First-principles data

## C49 Si₂Ti
r2SCAN results
lattice parameter along the a axis: 3.529 Å
b: 13.51 Å
lattice parameter c: 3.564 Å
mass per unit volume: 4.067 g/cm3
mean NN distance: 2.489 Å
experimental value: density 3.9 g/cm³ (C49); Si2Ti (Cmcm): a = 3.55, b = 13.49, c = 3.55 Å (film, X-ray diffraction, on the paper's own axes)

## TiRuNi2 (P4/mmm)
PBEsol results
calculated band gap: 0.00 eV

## MgCd2S3 (I-4m2), +1% uniaxial strain along [001]
PBEsol results
atomic volume: 24.0 A^3/atom

## TiPtPd2 (P4/mmm)
r2SCAN results
basal-plane resistivity scaling figure of merit (ρ_0λ): 33.54 10⁻¹⁶ Ω m²
bulk resistivity × MFP, c direction: 42.65 10⁻¹⁶ Ω m²

## O₅SiV₂ (I4₁/amd), -4.5% uniaxial strain along [001]
HSE06 results
magnetic moment: 0.50 μB/atom

## Mo₄NbTi (Cmm2)
PBEsol results
remark: without LO-TO splitting
top zone-centre optical mode: 258 cm⁻¹

## CuHf₂NZr (P4/mmm)
r2SCAN results
calculated band gap: 0.00 eV

## L12 Cu3Al (Pm-3m)
MS2 results
DOS near E_F (about ±0.2 eV): 0.293 states/eV per atom
mean Fermi velocity ⟨v_F⟩: 10.68 10⁵ m/s